Simulation summary

HSE06 gives LaMnCo2 [R-3m] (remark: doubtful: it relaxed to a cell whose proportions differ from the given one's by over 8%) a volume of 21.3 Å³/atom. r²SCAN gives Cs3Bi3SeS5 [Cm] a highest zone-centre vibration of the computed cell of 241.3 cm⁻¹ and an energy of mixing from CsBiSe2 and CsBiS2 in the R3m structure of 1.715 meV/atom. LDA predicts that HfRu4Pt [F-43m] has a density of states within about 0.2 eV of the Fermi level of 1.583 states/eV per atom. LAK predicts that intermetallic Ti2Co [I4/mmm, tetragonal] has a volume of 15.3 Å³/atom. In the lab, Ti2Co (Fd-3m) shows a volume of 12.70 Å³/atom (diffraction). r²SCAN gives Pb3SnSe3Te [R3m] (-3% biaxial strain in the (0001) plane) (remark: doubtful: differences from other cells or methods may come from unequal k-meshes, smearings or other settings; without LO-TO splitting) a top optical phonon of 158 cm-1. LDA+SOC predicts that the lead scandium niobium oxide Pb2ScNbO6 [P4/mmm, tetragonal] (remark: doubtful) has a hole mass (harmonic mean over directions) of 0.436 m_e. SevenNet-0 (machine-learned potential) gives the hafnium indium gallium nitride Hf4InGaN2 [P-6m2, hexagonal] (remark: without LO-TO splitting) a top optical phonon of 440 cm-1. DD-RSH-CAM gives Rb2PdAsP [P2_1/m, monoclinic] a computed smallest direct gap of 2.342 eV. HISS predicts that the barium gallium nitride BaGaN [P4/nmm, tetragonal] (constrained to the SrGaN lattice) has a computed band gap of 0.00 eV. SevenNet-0 (machine-learned potential) predicts that SiWO5 [C2/c, monoclinic] has a volume of 13.4 Å³/atom. r²SCAN gives Y2Se3 [C2/m] (+1.5% biaxial strain in the (001) plane) an energy relative to the unstrained cell of 3.668 meV/atom and a mean in-plane stress, positive in tension of 1.324 GPa. r2SCAN+SOC predicts that AgCu2SbTe4 [I-42m, tetragonal] (at a pressure of 4 GPa) has a density of states within about 0.2 eV of the Fermi level of 0.131 states/eV per atom. PBEsol predicts that La2SrIn [P4/mmm] has a resistivity times mean free path, ρλ (along c) of 28.08 10⁻¹⁶ Ω m². HSE06 predicts that Sc2TeS [R3m, rhombohedral] has a density of states within about 0.2 eV of the Fermi level of 0.163 states/eV per atom and a mean Fermi velocity of 3.387 10⁵ m/s. PBEsol predicts that Cs2TiF4Cl2 [C2/m] (at 2 GPa) has a volume of 20.7 Å³/atom. optB86b-vdW predicts that intermetallic SrCu2 [Fd-3m, cubic] has a density of states within about 0.2 eV of the Fermi level of 0.637 states/eV per atom.